Computed values

1. BiSb3Se6, isolated sheet, biaxial strain ε∥ = +0.75%: HSE06@PBE theoretical direct gap Eg,dir 1.285 eV
2. AgAu2Br8Li (space group P-1): HSE06@PBE theoretical direct gap Eg,dir 1.767 eV
3. BaO6PbZr2 (space group Pmm2), -3% (001) biaxial strain, out-of-plane dimension fixed: HSE06@PBE theoretical direct gap Eg,dir 5.166 eV
4. AlBiCa2O6 (space group Fm-3m), pressurized to 6 GPa: GGA-PBEsol theoretical direct gap Eg,dir 1.014 eV
5. rock salt silver(I) chloride (space group Fm-3m), +0.75% strain applied along the [110] axis: PBEsol+D3 theoretical direct gap Eg,dir 3.115 eV [expt.: unstrained AgCl (Fm-3m): smallest direct gap = 5.1 eV (roughly, at an unstated temperature, from the absorption edge)]
6. GeIn2O7Si (space group Cm), +2% (010) biaxial strain, out-of-plane dimension fixed: HSE06@PBE theoretical direct gap Eg,dir 3.934 eV
7. cubic double perovskite BiF6KRb2: WC theoretical direct gap Eg,dir 4.768 eV
8. AlBN2 (space group P3m1): GW (G0W0@PBE) theoretical direct gap Eg,dir 6.471 eV
9. GaN2Y (space group R3m): GW (G0W0@PBE) theoretical direct gap Eg,dir 2.141 eV
10. Mg3Te4Zn (space group P-43m), (111) in-plane biaxial strain of +1%: PBE0@PBE theoretical direct gap Eg,dir 3.172 eV
11. TiSi5C6 (space group R3): rev-vdW-DF2 theoretical direct gap Eg,dir 2.130 eV
12. Cd3MgS2Se2 (space group P3m1), at the lattice parameters of MgZn3S2Se2: PBE0 theoretical direct gap Eg,dir 3.019 eV
13. HfSnS2Se2 (space group P3m1), +2% biaxial strain in the (0001) plane, other dimensions held: HSE06@PBE theoretical direct gap Eg,dir 1.537 eV
14. B1 cesium iodide: r²SCAN theoretical direct gap Eg,dir 4.472 eV [expt.: CsI (B2 (CsCl type), Pm-3m): band gap = 6.4 eV (at zero pressure)]
15. HfO4Zr (space group P-4m2), at the lattice parameters of ZrTiO4: HSE06 theoretical direct gap Eg,dir 6.192 eV
16. GeSc2Se2Te2 (space group I-4m2), +1% strain applied along the [100] axis: GGA-PBEsol (remark: doubtful: the gap is so narrow that the bands may be crossed or inverted) theoretical direct gap Eg,dir 0.203 eV
17. B2Al3P2As3 (space group Imm2): GGA-PBEsol theoretical direct gap Eg,dir 0.319 eV
18. HfGeO4 (space group Cmmm): HSE06@PBE theoretical direct gap Eg,dir 3.559 eV
19. AlN2Sc (space group P3m1): AM05 theoretical direct gap Eg,dir 3.300 eV
20. MoSSeTe2W (space group P3m1): LDA theoretical direct gap Eg,dir 0.845 eV
21. marcasite-type iron diselenide (space group Pnnm): LDA theoretical direct gap Eg,dir 0.836 eV
22. Ba3O5Ti (space group I4/mcm): GLLB-SC theoretical direct gap Eg,dir 5.460 eV
23. LaAlO3 (space group Imma): r²SCAN theoretical direct gap Eg,dir 4.401 eV [expt.: LaAlO3 (R-3c): band gap = 5.6 eV (single crystal, optical measurement)]
24. Al2H8KTl (space group Cmmm): GGA-PBEsol theoretical direct gap Eg,dir 2.310 eV